Calculated properties

formula & space group & method & volume [Å³ per atom] & experiment \\
\hline
iron(III) fluoride & Pm-3m & r2SCAN+U & 14 & FeF3 (R-3c): volume = 12.98 Å³/atom (diffraction) \\